{"compound": "LaBi3O8", "space_group": "Cm, No. 8", "method": "MACE-MPA-0 (machine-learned potential)", "bulk modulus [GPa]": 80}
{"compound": "body-centered cubic tungsten", "method": "DFT (PBEsol)", "bulk modulus [GPa]": 326, "expt.": "bulk modulus = 311.5 GPa"}
{"compound": "Ga3PAsSb", "space_group": "Imm2", "method": "DFT (PBEsol)", "bulk modulus [GPa]": 67}
{"compound": "TiNbMoAl", "space_group": "F-43m, No. 216", "method": "PET-OMat-S (machine-learned potential)", "bulk modulus [GPa]": 160}
{"compound": "Fe", "space_group": "Fm-3m", "method": "revPBE", "remark": "doubtful", "bulk modulus [GPa]": 271, "expt.": "Fe (Im-3m): bulk modulus = 160 GPa (approximate)"}
{"compound": "Zn2SnGeO6", "space_group": "R3, No. 146", "method": "rigid-ion Morse (force field)", "bulk modulus [GPa]": 210}
{"compound": "Ba4PbO5", "space_group": "I4/mmm, No. 139", "method": "SevenNet-0 (machine-learned potential)", "bulk modulus [GPa]": 65}
{"compound": "tantalum phosphide (TaP)", "space_group": "I41md, No. 109", "method": "r2SCAN meta-GGA", "bulk modulus [GPa]": 215, "expt.": "bulk modulus = 225 GPa (synchrotron XRD in a diamond anvil cell)"}